[GW (G₀W₀@PBE)] cubic GaAs, (111) in-plane biaxial strain of -3%: calculated band-gap energy = 1.35 eV; vs experiment: unstrained GaAs (sphalerite, F-43m): band gap = 1.43 eV (at Γ)
[HSE06] tetragonal SnZrSe4 (I-4, no. 82): calculated band-gap energy = 1.56 eV
[HSE06] half-Heusler LiZnP: calculated band-gap energy = 1.93 eV; vs experiment: band gap = 2.04 eV (half-Heusler)
[TASK] antiperovskite Ca3NSb, -0.8% [001] uniaxial strain: calculated band-gap energy = 1.35 eV
[PBE+D3] zinc-blende AlP (F-43m, no. 216), 1.5 GPa: calculated band-gap energy = 1.63 eV; vs experiment: AlP (zincblende, F-43m) at ambient pressure: band gap = 2.52 eV (300 K, indirect)
[PBE0] cubic SrSn3Te4 (Pm-3m, no. 221) (remark: doubtful: the run may have ended in a false, metastable or unconverged electronic or spin state): calculated band-gap energy = 0.00 eV
[LDA] β-NaN3, +2% [0001] uniaxial strain: calculated band-gap energy = 3.73 eV
[PBE] tetragonal ordered AlAs0.5Sb0.5 (P-4m2, no. 115), +2% biaxial strain parallel to (001), zero out-of-plane strain: calculated band-gap energy = 0.66 eV
[PBEsol] GaCl3 (R-3c): calculated band-gap energy = 1.79 eV
[GW (G₀W₀@PBE)] fluorite CdF2 (Fm-3m), +2.25% biaxial strain in the (001) plane: calculated band-gap energy = 5.25 eV; vs experiment: unstrained CdF2 (Fm-3m): optical gap = 8.0 eV (reflection spectroscopy)
[PBEsol+D3(BJ)] rhombohedral ZnSiN2 (R3m, no. 160), +1.5% biaxial strain parallel to (0001), zero out-of-plane strain: calculated band-gap energy = 0.56 eV
[PBE] ScInN2 (P-4m2), -1% biaxial strain in the (001) plane: calculated band-gap energy = 1.29 eV
[PBE] rock-salt CaTe (Fm-3m), at 1.5 GPa: calculated band-gap energy = 1.32 eV; vs experiment: CaTe (Fm-3m) at ambient pressure: optical gap = 4.1 eV
[B3PW91] tetragonal ordered In0.5Al0.5P (P-4m2, no. 115), (100) in-plane biaxial strain of +2.4%: calculated band-gap energy = 2.51 eV; vs experiment: In0.5Al0.5P (alloy, F-43m): smallest direct gap = 2.61 eV (film, 6e+17 carriers per cm³, p-type cladding layer in laser structure, photoreflectance)
[r2SCAN] trigonal BaSi2 (P-3m1, no. 164), keeping the CaSi2 lattice: calculated band-gap energy = 0.00 eV; vs experiment: unstrained BaSi2 (Pnma): band gap = 1.3 eV
[PBEsol] wurtzite BP, (0001) in-plane biaxial strain of +2%: calculated band-gap energy = 0.98 eV; vs experiment: unstrained BP (phase not stated): band gap = 2.1 eV (indirect, approximate)